According to DFT (PBE), TaWCo6 in P-6m2 has a mean atomic volume of 11.8 A^3/atom.

According to DFT (PBEsol), tetragonal PbTiO3 (biaxially strained by -0.8% in the (110) plane) (remark: doubtful) has an electron effective mass m* of 0.82 m₀.

At the DFT (PBE) level, PbHgTe2 in R-3m (remark: without LO-TO splitting) shows a highest Γ-point phonon frequency of 100 1/cm.

According to PET-OMAD-S (machine-learned potential), a nanosheet of Bi2SeTe2 has an average two-dimensional elastic modulus E_2D of 47.18 N/m.

According to DFT (PBE), cubic Mo in Im-3m, cubic has a lattice parameter a of 3.158 Å, a theoretical density of 10.12 g/cm³ and an average nearest-neighbor distance ⟨d_NN⟩ of 2.735 Å. As measured, it has a = 3.146 Å (X-ray powder camera) and a density of 10.3 g/cm³ (drawn).

According to DFT (PBE), monoclinic Al4P2AsSb in Pm, monoclinic has a lowest optical phonon frequency at Γ (imaginary shown as negative) of 57.48 1/cm.

According to r2SCAN meta-GGA, MnFePtNi in Pmmm has a magnetization M of 2.07 μB per atom.

According to r2SCAN meta-GGA, β-WB in Cmcm has a mean atomic volume of 10.4 A^3/atom. Measurements on WB (I41/amd) find a volume of 10.27 Å³/atom (diffraction).

At the GW (G0W0 from PBE) level, zincblende CdS shows a theoretical band gap E_g of 1.87 eV. Experimentally, CdS (F-43m) has a band gap of 2.5 eV (β, zincblende).

At the DFT (PBEsol) level, monoclinic CdHgIn2Al2O8 in Pm, monoclinic (biaxially strained by -2.4% in the (001) plane) shows a theoretical band gap E_g of 0.41 eV.

According to MACE-MPA-0+D3(BJ) (machine-learned potential), trigonal InGa3TeSe3 in P3m1, trigonal (applied [1-100]–[11-20] shear of +3.6%) (remark: without LO-TO splitting) has a highest Γ-point phonon frequency of 271 1/cm.

According to PET-OMAD-S (machine-learned potential), monoclinic ZrSn2PtSe8 in C2/m, monoclinic has a lowest optical phonon frequency at Γ (imaginary shown as negative) of -76.92 1/cm.

At the DFT (PBE) level, tetragonal Hf5CrN6 in P4/mmm, tetragonal (at the lattice parameters of Hf5TiN6) shows a magnetization M of 0.22 μB per atom.

According to DFT (PBEsol), cubic AlSb has a mean atomic volume of 29.2 A^3/atom. In the lab, it shows a volume of 28.86 Å³/atom (diffraction).

According to DFT-LDA, GeIn2Te4 in R3m has an electronic density of states near the Fermi level (within about 0.2 eV) of 0.238 states/eV per atom.

At the GFN1-xTB (tight binding) level, trigonal Cu2ClI in P3m1, trigonal shows an electron effective mass m* of 0.29 m₀.